Computed values

LiLuO2 (I41/amd) was studied in PBEsol ΔSCF, scaled to measurement, where its estimated energy of Ce³⁺'s lowest 4f-5d absorption equals 3.21 eV.